First-principles data

HfZrSe4, two-dimensional crystal, +3% uniaxial strain along the shortest lattice vector by LDA -> calculated band gap 0.29 eV
In3BN4 [Pm, no. 6] by PBE0@PBE -> calculated band gap 1.67 eV
CdHgZn2S4 [P3m1] by GW (G0W0 from PBE) -> calculated band gap 1.23 eV
BiBPAs [R3m, no. 160] by GGA-PBEsol -> calculated band gap 0.00 eV
Cs2LiMoF6 [Fm-3m] by r²SCAN -> calculated band gap 2.96 eV
GaAl2As3 [P3m1, no. 156] by GGA-PBE -> calculated band gap 0.93 eV
AgAuSe [Fddd, no. 70], keeping the AgAuTe lattice by GGA-PBEsol -> calculated band gap 0.00 eV
In6AlP5As2 [R3m], +1.5% biaxial strain in the (0001) plane by GGA-PBEsol -> calculated band gap 0.29 eV
L10 NiMn [P4/mmm, no. 123] by WC -> calculated band gap 0.00 eV [experimental value: NiMn (L1_0, P4/mmm): band gap 0 eV (a metal, no gap)]
KCu4As2 [R-3m, no. 166] by r²SCAN -> calculated band gap 0.00 eV
NbCrAlC [P-6m2], +2.4% biaxial strain in the (11-20) plane by r²SCAN -> calculated band gap 0.00 eV
MoW2O9 [Cmmm, no. 65] by PBE0 -> calculated band gap 1.98 eV
Sc2O3 [P42/mcm] by HSEsol -> calculated band gap 1.68 eV [experimental value: Sc2O3 (Ia-3): optical gap 5.65 eV (polycrystal, Tauc analysis of the UV absorption edge)]
GeSnO4 [Cmmm] by HSE -> calculated band gap 2.78 eV
4H-silicon by HSE -> calculated band gap 1.29 eV [experimental value: Si (crystalline, Fd-3m): band gap 1.1 eV]
wurtzite gallium phosphide by HSE06@PBE -> calculated band gap 2.18 eV [experimental value: GaP (P63mc): band gap 2.19 eV (nanostructure, film, 10 K, photoluminescence excitation)]
K2Te3 (potassium tritelluride) [Pnma, no. 62], +1.5% (001) biaxial strain by HSE (remark: doubtful: the k-points may have missed a band edge, or a crossing of bands) -> calculated band gap 1.44 eV
InAlNAs [P3m1, no. 156] by GGA-PBEsol -> calculated band gap 0.00 eV
MgCd2ZnSe4 [R3m, no. 160] by HSE -> calculated band gap 1.96 eV
NaLiNb2O6 [R3, no. 146] by PBE0 -> calculated band gap 5.35 eV
InGa5As6 [P31m] by HSE06@PBE -> calculated band gap 0.95 eV
HfTiSn2O8 [P3m1], +0.5% uniaxial strain along [0001] by GGA-PBEsol -> calculated band gap 3.69 eV
CaMgFeH6 [F-43m, no. 216], +1.5% (110) biaxial strain by GW (G0W0 from PBE) -> calculated band gap 2.61 eV
B4N3P [P-6m2, no. 187] by revPBE+D3(BJ) -> calculated band gap 0.32 eV